First-principles data

Experimentally, undoped SiC (21R, R3m) has a band gap of 2.86 eV (exciton energy gap, at 4.2 or 6 K). Calculations on Mg substituting for Si (site 3 of 7) in 21R-SiC [R3m] (3.57% Mg) with PBEsol (remark: doubtful: the moment doesn't fit the electron count, so bands are partly filled on this k-mesh) yield a calculated widest gap near the Fermi level of 1.078 eV and a calculated gap between filled and empty levels of 0.000 eV.

With rev-vdW-DF2, we obtain for v_Se⁰ (next to 2 As) in triclinic BaAs2Te2Se6 [P-1, No. 2] (33-site supercell) a calculated widest gap near the Fermi level of 0.206 eV and a calculated gap between filled and empty levels of 0.206 eV.

Calculations on Cl_F (site 3 of 4) in orthorhombic chromium(V) fluoride (CrF5) [Pbcm, No. 57] (sublattice concentration 1/20) with HSE06 (remark: doubtful) yield a calculated widest gap near the Fermi level of 1.986 eV.

Calculations on Sc3InAl2N6 [C2/m] with HSE06 yield a calculated widest gap near the Fermi level of 2.436 eV and a calculated gap between filled and empty levels of 2.436 eV.

With r²SCAN+rVV10, we obtain for Ga_Al (site 1 of 2) in monoclinic ordered In0.4Al0.6N [C2, No. 5] (sublattice concentration 1/9) a calculated widest gap near the Fermi level of 2.094 eV and a calculated gap between filled and empty levels of 2.094 eV.

With HSE06, we obtain for Co substituting for Zn in ilmenite-type ZnGeO3 [R-3] (1 in 8) a calculated widest gap near the Fermi level of 3.583 eV, a calculated gap between filled and empty levels of 3.583 eV, a net spin moment of the cell of 3 μB and a largest spin moment on one atom of 2.674 μB.

With HSE06, we obtain for As substituting for P in Al5P2Sb3 [I-4m2] (1 in 10) a calculated widest gap near the Fermi level of 1.307 eV and a calculated gap between filled and empty levels of 1.307 eV.

Calculations on N_O (site 6 of 6) in monoclinic MnI2O6 [P2_1, No. 4] (N doping level: 8.33%) with DD-r²SCANH (remark: not the ground state; doubtful) yield a calculated widest gap near the Fermi level of 2.233 eV.

With DD-r²SCANH, we obtain for Cu_i⁰ in cubic Rb2CdNiF6 [Fm-3m, No. 225] (30-site supercell) (remark: not the ground state; doubtful) a calculated widest gap near the Fermi level of 3.179 eV.

Calculations on cubic Rb2KCoH6 [Fm-3m, No. 225] with r2SCAN yield a calculated widest gap near the Fermi level of 2.439 eV and a calculated gap between filled and empty levels of 2.439 eV.

Calculations on a neutral Sr vacancy (site 1 of 2) in Sr6SeTe5 [C2/m] (36-atom cell) with HISS yield a calculated widest gap near the Fermi level of 2.579 eV and a largest spin moment on one atom of 0.327 μB.

With HISS, we obtain for v_Al⁰ (site 3 of 4) in monoclinic GaAl4B3N8 [Cm, No. 8] (48-site supercell) a calculated widest gap near the Fermi level of 2.757 eV, a calculated gap between filled and empty levels of 1.557 eV, a net spin moment of the cell of 3 μB and a largest spin moment on one atom of 0.623 μB.

With HSE06, we obtain for P_In⁰ (site 1 of 2) in triclinic InGaAlP3 [P1, No. 1] (24-site supercell) a calculated widest gap near the Fermi level of 1.068 eV and a calculated gap between filled and empty levels of 1.068 eV.

With HSE06, we obtain for Cs2ZnP2Se6 [P-1] a calculated widest gap near the Fermi level of 2.943 eV and a calculated gap between filled and empty levels of 2.943 eV.

With DD-RSH-CAM, we obtain for Ca6GeO8 [Fm-3m] a calculated widest gap near the Fermi level of 6.187 eV and a calculated gap between filled and empty levels of 6.187 eV.

With HSE06, we obtain for v_Cl⁰ in rhombohedral RbLi2YCl6 [R-3, No. 148] (40-site supercell) a calculated widest gap near the Fermi level of 4.725 eV, a calculated gap between filled and empty levels of 1.485 eV, a net spin moment of the cell of 1 μB and a largest spin moment on one atom of 0.244 μB.

With HSE06, we obtain for B-site Zn in BaB2VO6 [R-3] (1 out of 8) (remark: doubtful) a calculated widest gap near the Fermi level of 1.865 eV.

As measured, undoped ZnSe (wurtzite, P63mc) has a band gap of 2.8 eV (0 K, direct). Calculations on C_Se in wurtzite zinc monoselenide (sublattice concentration 1/18) with optPBE-vdW yield a calculated widest gap near the Fermi level of 1.060 eV and a calculated gap between filled and empty levels of 0.000 eV.

Experimentally, undoped LuVO4 (I41/amd) has a band gap of 3.87 eV (luminescence excitation spectra). With HSE12s, we obtain for Rh substituting for Lu in LuVO4 [C2/c] (1 in 4) a calculated widest gap near the Fermi level of 2.405 eV, a calculated gap between filled and empty levels of 2.405 eV, a net spin moment of the cell of 4 μB and a largest spin moment on one atom of 2.936 μB.

In experiments on TiO2 (Pbcn), the band gap is 3.18 eV (powder, nanostructure, valence-loss EELS and UV-VIS diffuse reflectance). With DSH, we obtain for Pb_Ti in titanium(IV) oxide-II [Pbcn, No. 60] (sublattice concentration 1/8) a calculated widest gap near the Fermi level of 4.312 eV and a calculated gap between filled and empty levels of 4.312 eV.

With HSE06, we obtain for Tl_Hg in orthorhombic Cu2HgSiSe4 [Pmn2_1, No. 31] (sublattice concentration 1/4) a calculated widest gap near the Fermi level of 0.677 eV and a calculated gap between filled and empty levels of 0.000 eV.

With r²SCAN+D3(BJ), we obtain for S_I in trigonal Bi2Se2ClI [P3m1, No. 156] (sublattice concentration 1/4) a calculated widest gap near the Fermi level of 1.048 eV and a calculated gap between filled and empty levels of 0.000 eV.

With HSE06, we obtain for v_Cd⁰ (site 2 of 3) in orthorhombic Mg3Cd4ZnO8 [Pmm2, No. 25] (32-site supercell) a calculated widest gap near the Fermi level of 1.194 eV, a calculated gap between filled and empty levels of 0.000 eV, a net spin moment of the cell of 2 μB and a largest spin moment on one atom of 0.320 μB.

When CdTe (F-43m) is measured, the band gap is 1.45 eV (cubic). Calculations on zinc-blende CdTe [F-43m] with CAM-B3LYP yield a calculated widest gap near the Fermi level of 3.985 eV and a calculated gap between filled and empty levels of 3.985 eV.